DFT results

crystal & symmetry & case & lab value & functional & remark & result \\
\hline
cubic lanthanum oxyfluoride & F-43m, cubic & - & - & BLYP & - & energy relative to the R-3m structure 52.03 meV/atom \\
CuInGaO4 & R3m, rhombohedral & - & - & HSE06 & - & largest spin moment on one atom 0.784 μB \\
ZrSeTe & P63mc & - & - & rev-vdW-DF2 & - & formation energy -1.01 eV per atom \\
ordered HfSn0.5Si0.5O4 & I-4m2, tetragonal & +1.5% (001) biaxial strain & - & PBE & - & strain normal to the (001) plane -0.921 % \\
TaNbP2 & Imm2 & -1% biaxial strain in the (001) plane & - & PBE & - & longest distance from Ta to its first shell of neighbours 2.532 Å; strain normal to the (001) plane 0.969 % \\
antifluorite beryllium carbide & - & ε_[110] = -1.5%, uniaxial & - & PBE & - & energy relative to the unstrained cell 2.376 meV/atom; uniaxial stress, positive in tension -7.562 GPa \\
zincblende indium antimonide & - & +2% (111) biaxial strain & - & PBE+D4 & - & lowest optical phonon at the zone centre (negative if imaginary) 168.6 cm⁻¹ \\
cubic BTO & - & ε_[110] = -0.5%, uniaxial & unstrained BaTiO3 (Pm-3m): volume 13.14 Å³/atom (298 K, diffraction) & PBEsol & - & volume 12.5 Å³ per atom \\
2H-MoS2 & P63/mmc & at 1 GPa & MoS2 (P63/mmc) at ambient pressure: volume 17.73 Å³/atom (diffraction) & GFN1-xTB (tight binding) & doubtful: it relaxed to a cell whose proportions differ from the given one's by over 8% & volume 17.6 Å³ per atom \\
zincblende gallium arsenide & - & - & volume 22.59 Å³/atom (diffraction) & PBE & - & volume 24.0 Å³ per atom \\
ZnMn2O4 & I41/amd & +2.4% uniaxial strain along [001] & ZnMn2O4 (spinel, I41/amd): band gap 1.7 eV (p-type) & PBE & not the ground state & computed band gap 0.53 eV \\
Mg2SnPCl3 & P4/mmm, tetragonal & - & - & PET-MAD-S 1.6 (machine-learned potential) & without LO-TO splitting & highest zone-center phonon frequency 272 cm⁻¹ \\